Simulation summary

At the r2SCAN level, BeH3K (space group R3m, #160) shows a formation energy of -0.17 eV/atom. According to r2SCAN, Ag2P2O7 (space group C2/m) has a largest atomic moment of 0.43 μB, a magnetisation of 0.00 T and a lead of parallel spins over the best other order of -53.8 meV per magnetic atom. At the PET-MAD, harmonic (on a structure that the potential relaxed and DFT didn't) level, F4InTl (space group Cmcm, #63) shows a lowest optical phonon at Γ (negative if imaginary) by a learned potential of 17 cm⁻¹, a highest phonon at Γ without the LO shift by a learned potential of 548 cm⁻¹, a lowest phonon among the waves that double the cell (negative if imaginary) by a learned potential of 21 cm⁻¹, a most imaginary phonon (negative, or 0 if there is none) by a learned potential of 0 cm⁻¹, a top of the phonon spectrum by a learned potential of 579 cm⁻¹ and a mean phonon frequency by a learned potential of 205 cm⁻¹. At the r2SCAN level, CuO4S (space group C2/c, #15) shows a largest altermagnetic splitting of 0.18 eV, a mean altermagnetic splitting of 0.044 eV and a lead of the best altermagnetic order over the best other of 1.0 meV per magnetic atom. At the HSE06 level, MgAl2Se4 (space group Fd-3m) shows a calculated band gap of 2.57 eV. At the r2SCAN+rVV10 level, Ni3Sb4Zr3 (space group I-43d, #220) shows a bulk modulus of 133 GPa. According to r2SCAN+rVV10, Cl2CsCu (space group Amm2, #38) has a volume of 28.4 Å³/atom. According to r2SCAN+U, LaMnOSb (space group P4/nmm, #129) has a net magnetic moment of 0.00 μB/atom. According to r2SCAN, Cl4O25W9 (space group Amm2, #38) has a formation energy of -2.17 eV/atom. At the r2SCAN level, NaCuNi2O6 (space group C2/m) shows a volume of 12.6 Å³/atom. At the HSE06 level, Cr2MnS4 (space group P6_3mc, #186) shows a largest atomic moment of 4.28 μB, a magnetisation of 0.55 T and a lead of parallel spins over the best other order of -44 meV per magnetic atom. As measured, Cr2MnS4 (Fd-3m) has an ordered moment of 4.7 μB (powder, for Mn, 4.2 K, neutron diffraction). As measured, Cr2MnS4 (spinel, Fd-3m) has a saturation moment per atom of 0.181 μB (4.2 K, at 10 kOe). At the r2SCAN+D4 level, Cl3O3S2 (space group P-1, #2) shows a volume of 20.6 Å³/atom.